Calculated properties

| formula | space group | system | functional | volume [A^3/atom] | experiment |
|---|---|---|---|---|---|
| Cd3Ga2InS3Sb3 | Cm, monoclinic | - | MACE-MPA-0 (machine-learned potential) | 29.1 | - |
| TiTaAu | P4/nmm | - | TM | 17.0 | - |
| B2Fe2Ga | Cmmm, orthorhombic | - | rMS-RPBEl | 9.3 | - |
| InIr2Mg | Fm-3m, cubic | - | r2SCAN+rVV10 | 15.6 | - |
| CaSnZn | P6_3mc, hexagonal | - | PET-MAD-S 1.6 (machine-learned potential) | 23.7 | volume = 23.86 Å³/atom (diffraction) |
| Mo4N3 | I4/mmm, tetragonal | - | r2SCAN meta-GGA | 11.0 | - |
| CdGaSSb | R3m, rhombohedral | -2.4% equibiaxial strain in (11-20) | r2SCAN meta-GGA | 26.4 | - |
| antifluorite Na2Se | - | - | DFT (PBEsol) | 25.8 | volume = 26.31 Å³/atom (diffraction) |
| Ag4LaZn | Cmmm, orthorhombic | - | SCAN+rVV10 | 20.0 | - |
| FeH6Sr2 | Fm-3m, cubic | - | DFT (PBEsol) | 11.0 | - |
| BaSnF4 | Amm2 | - | r2SCAN meta-GGA | 19.1 | - |
| Sb4Se3 | R-3m, rhombohedral | uniaxially strained by -1% along [1-100] | rVV10 | 29.6 | - |
| B2Ga2InSb5 | R3m, rhombohedral | - | DFT (PBEsol) | 25.1 | - |
| CdMgZnSSe2 | Cc | -1.5% uniaxial strain along [010] | MACE-MPA-0 (machine-learned potential) | 25.5 | - |
| CsIrTe2 | P63/mmc | - | B3LYP | 32.6 | - |
| ferroelectric LiNbO3 | - | under 12 GPa | r2SCAN meta-GGA | 9.7 | LiNbO3 (R3c) at ambient pressure: volume = 10.62 Å³/atom (300 K, diffraction) |
| Cd4SeTe4Zn | I-4m2, tetragonal | -1.5% equibiaxial strain in (001) | DFT (PBEsol) | 31.3 | - |
| RuTi3 | Immm, orthorhombic | +1% equibiaxial strain in (001) | PET-MAD-S 1.6 (machine-learned potential) | 16.1 | - |
| CsIr3Rb2S6 | Cm, monoclinic | +2% equibiaxial strain in (001) | r2SCAN meta-GGA | 22.3 | - |
| R-Nb2O5 | - | uniaxially strained by -1% along [010] | TM | 14.1 | unstrained Nb2O5 (C2/m): volume = 14.64 Å³/atom (diffraction) |
| Pb2SSe3 | Fmm2, orthorhombic | - | BEEF-vdW | 27.7 | - |
| Ir5Mo | Cmmm, orthorhombic | - | r2SCAN meta-GGA | 14.4 | - |
| PbS3Sr2 | P-3m1, trigonal | - | WC | 26.4 | - |
| La2O5Te2Zr2 | I4/mmm, tetragonal | under 9 GPa | r2SCAN+rVV10 | 18.7 | - |